formula, space group, system, functional, remark, result, measured
SiC, P63/mmc, at 2 GPa, vdW-DF2, without LO-TO splitting, highest-frequency Γ mode without LO–TO splitting 973 cm^-1, "SiC (3-layer polytype, F-43m) at ambient pressure: highest zone-centre phonon 795 cm⁻¹ (Raman)"
B2 AgSc, Pm-3m, -, DFT-LDA, -, bulk modulus 102 GPa, -
BiPO5, Cc, -, MACE-MPA-0 (machine-learned potential), -, ΔHf -1.62 eV atom⁻¹, -
Li2TaVO6, R-3, -, PW91, -, theoretical Eg (direct) 1.578 eV, -
PtLiF6, R-3, -, r2SCAN meta-GGA, -, cell volume per atom 11.5 Å³/atom, -
ordered Ge0.625Si0.375, Pmm2, -, MACE-MPA-0 (machine-learned potential), -, cell volume per atom 22.1 Å³/atom, -
NbHfSrBaO6, F-43m, -, DFT (PBEsol), -, density of states within about 0.2 eV of the Fermi energy 0.208 states/eV per atom, -
PbSnGe2, Pmm2, +1.6% strain applied along the [001] axis, DFT (PBE), -, a 4.311 angstrom; b 4.477 angstrom; c lattice constant 6.566 angstrom; density 6.175 g/cm^3; mean nearest-neighbour (NN) spacing 2.660 angstrom; minimum distance from Sn to its nearest neighbors 2.715 angstrom, -
Ge2SSe, -, sheet, revTPSS, -, E_vac − E_VBM 4.75 eV, -
Ga3AlO6, Cm, "+2% uniaxial strain along [010], other dimensions held", DFT (PBEsol), -, theoretical Eg (direct) 2.603 eV, "Al0.5Ga1.5O3 (alloy, monoclinic beta, C2/m): band gap 5.15 eV (film, XPS energy loss onset)"
L12 Fe3Pd, -, -, r2SCAN+rVV10, -, net magnetic moment μ 2.29 μ_B/atom, -
Cr2Ca5Sb6, Pbam, -, DFT (PBE), -, ΔHf -0.57 eV atom⁻¹, -
CoAg, P-6m2, -, DFT (PBEsol), -, density of states within about 0.2 eV of the Fermi energy 1.166 states/eV per atom; mean carrier speed at the Fermi energy 2.939 10⁵ m/s; spin polarisation of the electronic states near the Fermi level -74.12 %; isotropic shear modulus μ (Hill approximation) 54.12 GPa; VRH Young's modulus 145.6 GPa; elastic stiffness c11 267.1 GPa, -
Bi2SnSb2Te7, P-3m1, at 1 GPa, HSE06@PBE, "doubtful: the step to a band edge, which was taken from another method's bands, may not hold here", theoretical band gap 0.24 eV, -
GaB3N3P, Pmm2, -, PET-OMat-S+D3(BJ) (machine-learned potential), -, cell volume per atom 11.9 Å³/atom, -
TaAlBa2O6, P4/mmm, -, DFT-LDA, doubtful, conduction-band effective mass 0.41 m_e, -
ordered GaTe0.25Se0.75, P-3m1, "0% unlike-species pairs, P-3m1 ordering", PET-MAD-S 1.6 (machine-learned potential), doubtful: it includes the strain energy of another functional's geometry, ΔE relative to the P3m1 configuration 1.892 meV atom⁻¹, -
ordered Mg0.375Zn0.625O, Pm, "42% unlike-species pairs, Pm ordering", r2SCAN meta-GGA, doubtful: it includes the strain energy of another functional's geometry, configurational energy relative to the ordered Pm structure containing 46% unlike pairs 0.547 meV atom⁻¹, -
Ga5P3As2, R3m, -, GFN1-xTB (tight binding), -, elastic stiffness c44 31.98 GPa; νH 0.265; empirically predicted hardness HV 5.360 GPa; vL (polycrystal) 5.106 km/s; polycrystalline transverse sound velocity 2.885 km/s; ΘD (elastic) 335.8 K, -
Cu2InGaS4, I-4, -, PBE+D3(BJ), -, orientationally averaged effective hole mass (harmonic average) 0.252 m_e, -
In2GaAlS6, P-6m2, -, PW91, -, ΔHf -0.63 eV atom⁻¹, -
Si2CGe, Pm, (001)-plane biaxial strain: -1.5%, DFT (PBEsol), -, largest C–ligand distance in the first coordination shell 1.978 angstrom; strain component in the direction normal to (001) 0.830 %, -
B3 BeTe, -, -, HSE06+D3(BJ), -, theoretical band gap 2.61 eV, band gap 2.8 eV
Ta2O5, I4/mmm, -, DFT (PBE), -, cell volume per atom 19.2 Å³/atom, Ta2O5 (Pmmm): volume 12.73 Å³/atom (diffraction)